Simulation summary

r2SCAN run on KBrF4 (I4/mcm) finished: unit cell dimension a = 6.170 angstrom, unit-cell edge length c = 11.06 angstrom; vs expt.: a = 6.17, c = 11.1 Å (diffraction)
r2SCAN run on Ga4GeSb2Te (I-42m), P substituting for Sb, 1 in 10 finished: unit cell dimension a = 6.010 angstrom, unit-cell edge length c = 12.04 angstrom, ⟨d⟩ from the doped site to its 4 NNs = 2.418 angstrom, lattice volume change on a per-atom basis = -1.798 %
PBEsol run on Ag2Cl6PbSn (R3, No. 146) finished: unit cell dimension a = 7.109 angstrom, unit-cell edge length c = 18.29 angstrom
r2SCAN run on Ag3PS4 (Pmn21, No. 31), Bi atom occupying a S lattice site (Bi_S) (site 2 of 3), 1 out of 16 finished: unit cell dimension a = 7.712 angstrom, b-axis lattice constant = 6.794 angstrom, unit-cell edge length c = 6.701 angstrom, mean dopant–nearest-neighbour distance = 2.624 angstrom, lattice volume change on a per-atom basis = 2.214 %